DFT results

- PtSSe3Te2Zr2 (space group Cm, No. 8): rVV10 V/N 26 Å^3/atom
- ordered Mg0.5Cd0.5Ag (space group Fm-3m, No. 225): vdW-DF-cx V/N 18 Å^3/atom [experiment: volume 18.29 Å³/atom (diffraction)]
- Fe2GeSiY (space group I4mm, No. 107): MACE-MPA-0 (machine-learned potential) V/N 15 Å^3/atom
- C54 TiGe2 (space group Fddd), +1% biaxial strain in the (100) plane: DFT-PBEsol V/N 16 Å^3/atom [experiment: unstrained TiGe2 (Fddd): volume 15.97 Å³/atom (diffraction)]
- GeTi (space group P2_13, No. 198): PET-OMAD-S (machine-learned potential) V/N 16 Å^3/atom
- Cs2La2SSe3 (space group P3m1): rMS-RPBEl V/N 37 Å^3/atom
- CMo2N3Nb2 (space group P2/m, No. 10): vdW-DF3-opt2 V/N 10 Å^3/atom
- InIrMgZr (space group F-43m, No. 216), +1.5% uniaxial strain along [110]: DFT-PBEsol V/N 18 Å^3/atom
- AlHfSc2 (space group P4/mmm, No. 123): DFT-r2SCAN V/N 21 Å^3/atom
- Al2Ga3N3Sb2 (space group R3m, No. 160): r²SCAN+rVV10+SOC V/N 17 Å^3/atom
- Ba5Te3SSe (space group Cm): DFT-r2SCAN V/N 40 Å^3/atom
- KNaMg2Si4O10F2 (space group C2/m): DFT-r2SCAN V/N 12 Å^3/atom [experiment: volume 12.02 Å³/atom (diffraction)]